Within HSE, GaAl2PAs2 [P3m1] is found to have a calculated E_gap of 2.0 eV.

ordered Hf0.5Ti1.5N [Imma] was studied in optB88-vdW, where its E_f equals -1.4 eV/atom.

BaCa2PBi [P4mm] was studied in r²SCAN, where its effective mass of electrons equals 0.24 m0.

SnZrI4Cl2 [P-1] was studied in GGA-PBEsol, where its mean atomic volume equals 36 Å^3/atom.

Within r2SCAN+rVV10, Cr3Co4Zn [R-3m] is found to have an E_f of 0.2 eV/atom.

Within GGA-PBEsol, Mg2Pb4TeSSe4 [C2/m] (remark: without LO-TO splitting) is found to have a top zone-centre optical mode of 207 cm-1.

Within GGA-PBEsol, Hg2ZnSe3 [P3m1] is found to have a mean atomic volume of 27 Å^3/atom.

PtPd3Mn4 [I4/mmm] was studied in HSE, where its DOS within ~0.4 eV of EF equals 0.255 states/eV per atom and its maximum atom-resolved spin moment equals 4.487 Bohr magnetons.

GeBi2SeTe3 [R3m] was studied in r2SCAN+rVV10, where its lowest optical-branch frequency at the BZ center (negative for an imaginary mode) equals 32.14 cm-1.

Within GGA-PBEsol, TaMo3CN3 [P3m1] (remark: without LO-TO splitting) is found to have a top zone-centre optical mode of 762 cm-1.

Experimentally, W (Im-3m) has a product of resistivity and mean free path of 10.1 10⁻¹⁶ Ω m² (film, by Fuchs' model, Fuchs-Sondheimer fit of resistivity against thickness). Experimentally, unstrained W (Im-3m) has a plasma energy of 7 eV (infrared surface-wave interferometry). Within GGA-PBEsol, tungsten (uniaxial strain ε = +0.75% along [110]) is found to have a DOS within ~0.2 eV of EF of 0.466 states/eV per atom, an average Fermi velocity of 8.173 10⁵ m/s, an intraband plasma frequency ωp (isotropic average) of 7.733 eV, a ⟨ρλ⟩ (orientational average) of 8.056 10⁻¹⁶ Ω m², a strain energy of 1.033 meV per atom and a uniaxial stress (+ tensile, − compressive) of 2.820 GPa.

CsAcTeSe [R3m] (uniaxial strain ε = +0.5% along [11-20]) was studied in r²SCAN, where its lowest optical-branch frequency at the BZ center (negative for an imaginary mode) equals 45.69 cm-1, its average high-frequency dielectric constant equals 4.769 and its n_avg (long-wavelength limit, mean over directions) equals 2.184.

MgZn2AsClI2 [Pm] was studied in LDA, where its effective mass of electrons equals 0.20 m0.

Within GGA-PBEsol, SrPt2ZnAl [I-4m2] is found to have a K0 of 102 GPa.

strontium telluride [P63/mmc] was studied in LDA, where its lowest optical-branch frequency at the BZ center (negative for an imaginary mode) equals 83.90 cm-1.

ZnCo3Al2 [P4/mmm] (with the lattice vectors of MgCo3Al2) was studied in r²SCAN, where its bulk resistivity × MFP, c direction equals 20.81 10⁻¹⁶ Ω m².